Calculated properties

crystal, space group, system, functional, remark, result, measured
Al3Co2Ir, P4/mmm, -, HSE06, -, density of states within about 0.4 eV of the Fermi level 0.276 states/eV per atom; spin polarisation near the Fermi level 2.05 %; largest spin moment on one atom 0.964 μB, -
In5CoLu, P4/mmm, -, PBEsol, without LO-TO splitting, highest zone-center phonon 205 cm⁻¹, -
SnAl2GeSe3S, Cm, -, r2SCAN, -, mean distance from Sn to its 6 nearest neighbours 3.071 Å; mean distance from Ge to its 6 nearest neighbours 2.958 Å, -
Ti3Mo2, R-3m, +2% biaxial strain in the (0001) plane, HISS, -, "density of states within about 0.2 eV of the Fermi level 0.611 states/eV per atom; energy relative to the unstrained cell 15.03 meV/atom; mean in-plane stress, positive in tension 6.945 GPa", -
SrPbBa2O4, P4/mmm, -, PBEsol, -, mean electronic relative permittivity 6.155; long-wavelength refractive index (mean over directions) 2.481, -
TaWSe2Te2, P3m1, -, HSE06, -, density of states within about 0.2 eV of the Fermi level 0.391 states/eV per atom, -
Cd4Be2STe5, P3m1, -, r2SCAN-L, -, hole mass (harmonic mean over directions) 0.315 m_e, -
Ga2Au3Cu3, Fmmm, -, HSE06, doubtful: it relaxed to a cell whose proportions differ from the given one's by over 8%, density of states within about 0.4 eV of the Fermi level 0.233 states/eV per atom; highest zone-centre vibration of the computed cell 190.6 cm⁻¹; energy of mixing from Cu3Ga and Au3Ga in the Pm-3m structure -37.44 meV/atom, -
Mg4RhAu, P4/mmm, -, PBEsol, -, elastic constant C33 68.27 GPa; elastic constant C44 65.62 GPa; Poisson's ratio (Hill average) 0.259; longitudinal speed of sound in a polycrystal 4.409 km/s; transverse speed of sound in a polycrystal 2.514 km/s; elastic Debye temperature 319.9 K, -
In2AsN, P4/mmm, under an applied pressure of 4 GPa, r2SCAN+SOC, -, density of states within about 0.2 eV of the Fermi level 0.389 states/eV per atom; mean Fermi velocity 5.193 10⁵ m/s, -
orthorhombic SnTi3, -, -, PET-OMat-S (machine-learned potential), -, volume 18.0 Å³ per atom, -
L12 Pd3Cr, -, sheared by +2.25% between the [110] and [001] axes, PBEsol, not the ground state; without LO-TO splitting, highest zone-center phonon 238 cm⁻¹, -
δ-Pd2Al3, P-3m1, at 3 GPa, HSE06, without LO-TO splitting, highest zone-center phonon 347 cm⁻¹, -
IrLiTe2, R-3m, -, PBEsol, without LO-TO splitting, highest zone-center phonon 193 cm⁻¹, -
ZnO, F-43m, +2.4% uniaxial strain along [001], rSCAN, -, volume 11.9 Å³ per atom, "unstrained ZnO (P63mc): volume 11.90 Å³/atom (293 K, diffraction)"
Sc2InAlN4, Pm, +1% uniaxial strain along [010], DSH, -, calculated band gap 3.23 eV, -
SnPdAg2, P4/mmm, -, r2SCAN, doubtful: the cell and its end members may not have kept one structure, energy of mixing from Pd3Sn and Ag3Sn in the Pm-3m structure -5.817 meV/atom, -
Ga7P2AsSb4, R3m, -, r2SCAN0, -, calculated smallest direct gap 0.773 eV, -
CrB-type YGe, -, under biaxial strain of +1.6% in the (001) plane, vdW-DF3-opt1, -, "density of states within about 0.2 eV of the Fermi level 0.488 states/eV per atom; mean Fermi velocity 4.624 10⁵ m/s; energy relative to the unstrained cell 5.916 meV/atom; mean in-plane stress, positive in tension 2.735 GPa", -
Ni2GeO6, C2/m, -, PBEsol+DMFT, -, largest lasting moment of a d shell in the paramagnet 0.048 μB; largest instantaneous moment of a d shell 1.189 μB, -
Pd2Ta, Immm, -1.5% [001] uniaxial strain, HSE06, -, calculated band gap 0.00 eV, -
Al4GaSb5, Cm, -, r2SCAN, -, static dielectric constant 12.3, -
CdSnSe2, P6_3mc, -, sX-LDA, -, calculated smallest direct gap 0.702 eV, -
Au2B, P6_3/mmc, cell parameters taken from Pt2B, PBEsol, -, resistivity from phonons at 300 K (in the basal plane) 11.01 μΩ cm; resistivity from phonons at 300 K (along c) 10.03 μΩ cm; electron-phonon coupling constant λ 0.485; electrons' mean free path at 300 K 9.031 nm, -